Computed values

Ti2MnIr2CuGa2 (P-4m2) / DFT-r2SCAN / V/N: 13.6 Å³/atom
Cs2GeCl5Br (I4mm), -0.8% axial strain in the [110] direction / PBEsol+D3 / V/N: 28.2 Å³/atom
MnBi2 (Pnnm) / PET-OMat-S (machine-learned potential) (remark: not the ground state) / V/N: 26.6 Å³/atom
HfTiAl6 (P-6m2) / DFT-r2SCAN / V/N: 16.3 Å³/atom
FeSi-type PtAl / PET-OMat-S (machine-learned potential) / V/N: 14.8 Å³/atom
LuScHf2Ge8 (Cm) / HSE12s / V/N: 18.5 Å³/atom
NiPtAs4 (P2_1/c) / DFT-PBEsol / V/N: 16.7 Å³/atom
Sr2SnTe3Se (Ama2) / PBEsol0+SOC / V/N: 34.6 Å³/atom
Pt6ZnSb (Fm-3m) / DFT-HSE06 / V/N: 15.5 Å³/atom
InGa2Ge (P4/mmm) / DFT-PBEsol / V/N: 19.9 Å³/atom
HgIn4As4S (R3m) / MACE-MPA-0 (machine-learned potential) / V/N: 29.4 Å³/atom
La2AsSe (P4/mmm) / HISS / V/N: 28.8 Å³/atom
ilmenite-type zinc metasilicate / r2SCAN+D3(BJ) / V/N: 8.9 Å³/atom; vs measured: ZnSiO3 (C2/c): volume = 11.05 Å³/atom (diffraction)
Cu2CdSiSSe3 (Cm), +1.6% uniaxial strain along [100] / optB88-vdW+U / V/N: 22.3 Å³/atom
SrCa3Ge4 (Cm), +2% uniaxial strain along [100] / DFT-PBEsol / V/N: 25.3 Å³/atom
CuGeP2 (I-42d) / DFT-HSE06 / V/N: 18.7 Å³/atom